## hexagonal Gd2O3 [P-3m1], -3.6% biaxial strain in the (10-10) plane
DFT (PBEsol) results
net moment: 2.80 μB per atom

## MnFeAl2 [Fm-3m]
hybrid DFT (HSE06) results
net moment: 1.58 μB per atom
observed: MnFeAl2 (alloy, Pm-3m): saturation moment per atom 0.4725 μB (5 K, vibrating sample magnetometry)

## GdScO₂ [R-3m], at a pressure of 8 GPa
r²SCAN50 results
net moment: 1.75 μB per atom

## Ni6AgSb [P-6m2]
DFT (r2SCAN) results
net moment: 0.30 μB per atom